Computed values

Task: estimate the PBEsol result for a (100)-oriented surface of ordered CdS<sub>0.4</sub>Se<sub>0.6</sub> [I-4m2] (6.3 Å film).
Answer: γ<sub>surf</sub> 0.40 J/m²

Q: What does r²SCAN-L give for PtCo<sub>2</sub>Rh [I-4m2] (remark: doubtful: it includes the strain energy of another functional's geometry)?
A: The formation energy per atom is 0.00 eV atom⁻¹.

Q: What does rigid-ion Morse (force field) give for MnMg<sub>3</sub>O<sub>4</sub> [I4/mmm] (remark: not the ground state; without LO-TO splitting)?
A: The highest phonon wavenumber at q = 0 (without LO–TO splitting) is 630 cm^-1.

Task: estimate the PET-MAD-S 1.6 (machine-learned potential) result for the P<sub>Se</sub> defect (site 1 of 7) in Mo<sub>3</sub>TaSe<sub>7</sub>Te [P1] (1 in 14) (remark: doubtful: it includes the strain energy of another functional's geometry).
Answer: ΔE<sub>sub</sub> 0.93 eV

Q: What does r2SCAN give for Sr2Cu6As5 [I4/mmm]?
A: The near-Fermi-level density of states (DOS, window half-width ≈ 0.4 eV) is 0.278 states/eV per atom.

Q: What does r2SCAN give for the neutral Va<sub>Cd</sub> defect in Zn<sub>3</sub>CdS<sub>2</sub>Se<sub>2</sub> [R3m] (32-atom cell) (remark: doubtful: the moment doesn't fit the electron count, so bands are partly filled on this k-mesh)?
A: The cell spin magnetic moment is 1.266 μ_B and the largest single-site spin moment (m<sub>max</sub>) is 0.200 μ_B.

Q: What does PBEsol give for the F<sub>O</sub> defect (next to 2 Cu and 1 V) in V<sub>2</sub>Cu<sub>2</sub>MgO<sub>8</sub> [C2/m] (1 in 16) (remark: not the ground state)?
A: The ΔE<sub>sub</sub> is -0.69 eV.

Q: What does r2SCAN give for the Nb<sub>Si</sub> defect in Si<sub>2</sub>CN<sub>4</sub> [Pc] (1 in 8)?
A: The unit-cell edge length a is 7.266 Å, the length of lattice vector b is 5.544 Å, the lattice constant c is 4.941 Å, the avg. dopant–NN distance (4 neighbors) is 1.982 Å and the relative change in volume per atom is 2.862 %.

Q: What does r2SCAN give for the Pb<sub>Sn</sub> defect in kesterite-type SnCu<sub>2</sub>MgSe<sub>4</sub> (1 in 4)?
A: The ΔE<sub>sub</sub> is 0.51 eV.

Q: What does r2SCAN give for the (11-20) surface of AgAuAl2O4 [P-6m2] (5.8 Å film)?
A: The mean nearest-neighbour distance is 1.865 Å, the slab thickness between the outermost nuclei is 4.610 Å and the minimum interatomic distance is 1.759 Å.

Q: What does optB86b-vdW give for Fe substituting for Pt in 1T-PtS2 [P-3m1] (16.7% Fe) (remark: doubtful: the moment doesn't fit the electron count, so bands are partly filled on this k-mesh)?
A: The computed HOMO-LUMO gap is 0.000 eV.

Task: estimate the r²SCAN+rVV10 result for Zr<sub>3</sub>O [R-3c].
Answer: near-Fermi-level density of states (DOS, window half-width ≈ 0.2 eV) 0.374 states/eV per atom

Task: estimate the TM result for a (100)-oriented surface of Au<sub>2</sub>RbPSe<sub>4</sub> [I222] (12.8 Å film) (remark: doubtful: it includes the strain energy of another functional's geometry).
Answer: γ<sub>surf</sub> 0.30 J/m²

Q: What does r2SCAN give for ZnAgCr<sub>4</sub>Te<sub>4</sub>Se<sub>4</sub> [Imm2]?
A: The average volume per atom is 23.9 Å³/atom.

Q: What does optB86b-vdW give for a neutral V vacancy (next to 8 Ru) in V5Ru6Si [Cmmm] (36-atom cell)?
A: The near-Fermi-level density of states (DOS, window half-width ≈ 0.4 eV) is 0.988 states/eV per atom.

Task: estimate the HSE06 result for a (100)-oriented surface of BiMgBaF [P4/nmm] (9.3 Å film).
Answer: computed E<sub>g</sub> (direct) 1.249 eV
Measurements on bulk BiMgBaF (LaOAgS-type (1111) tetragonal, P4/nmm) find a band gap of 0.9 eV (powder, diffuse reflectance).